Calculated properties

## B2AsSb [P-4m2], +1.2% biaxial strain in the (001) plane
HSE06@PBE results
calculated E_g^dir: 1.329 eV

## cubic NbC
MACE-MPA-0 (machine-learned potential) results
average volume per atom: 11 A^3/atom
expt.: volume 11.16 Å³/atom (diffraction)

## RuLu [Pm3̄m]
PBEsol results
bulk modulus B: 141 GPa

## Nb2RuCu [I4/mmm]
PBEsol results
density: 9.757 g cm⁻³
mean nearest-neighbour (NN) spacing: 2.744 angstrom
cell parameter a: 3.964 angstrom
cell length c: 7.591 angstrom
avg. NN distance at the Nb site (12 neighbors): 2.764 angstrom

## rhombohedral Sb
PBE+D3(BJ) results
average volume per atom: 30 A^3/atom
expt.: volume 29.99 Å³/atom (78 K, diffraction)

## ordered SrSe₀.₅S₀.₅ [P4/mmm]
PBEsol results
G_VRH: 31.67 GPa
Hill-averaged Young's modulus: 78.14 GPa
maximum zone-centre vibrational frequency of the computational cell: 184.2 cm^-1
formation energy referenced to the Fm3̄m phases of SrS and SrSe: 14.24 meV per atom
Voigt-Reuss-Hill Poisson ratio ν_VRH: 0.234
speed of sound (longitudinal, polycrystalline): 4.659 km s⁻¹

## VWC₂ [P6̄m2]
RPBE results
average DOS within approximately ±0.2 eV of the Fermi level: 0.509 states/eV per atom
Fermi-surface average of v_F: 4.725 10⁵ m/s

## BN [P6₃/mmc]
PBE+rVV10L results
calculated E_g^dir: 5.105 eV
expt.: BN (hexagonal (h-BN), P63/mmc): smallest direct gap 6.45 eV (film, doped, 300 K, photocurrent excitation spectroscopy)

## Pt, (001) plane strained biaxially by -3%
SevenNet-l3i5 (machine-learned potential) results
average volume per atom: 15 A^3/atom
expt.: unstrained Pt (Fm-3m): volume 15.08 Å³/atom (diffraction)

## ZnInGaSe4 [I-4]
LDA results
effective mass of electrons: 0.10 mₑ

## cubic perovskite CaCsF₃ [Pm3̄m]
PBEsol results
effective mass of electrons: 0.44 mₑ

## galena (PbS), P = 4.5 GPa
LAK results
average volume per atom: 26 A^3/atom
expt.: PbS (Fm-3m) at ambient pressure: volume 26.15 Å³/atom (diffraction)

## HgH₂ [P4₂/mnm]
PBEsol results
density: 7.692 g cm⁻³
mean nearest-neighbour (NN) spacing: 1.669 angstrom
cell parameter a: 5.121 angstrom
cell length c: 3.336 angstrom
avg. NN distance at the Hg site (6 neighbors): 2.268 angstrom

## AlRuTa₂ [I4/mmm]
BLYP results
formation enthalpy: -0.2 eV/atom

## rock-salt CaTe
PBEsol on HSE06 bands + spin-orbit coupling results
electron mobility averaged over all directions at 300 K: 94.90 cm²/(V s)
direction-averaged hole drift mobility at 300 K: 77.21 cm²/(V s)

## hcp Ru [P63/mmc]
EAM (force field) results
average volume per atom: 14 A^3/atom
expt.: volume 13.57 Å³/atom (diffraction)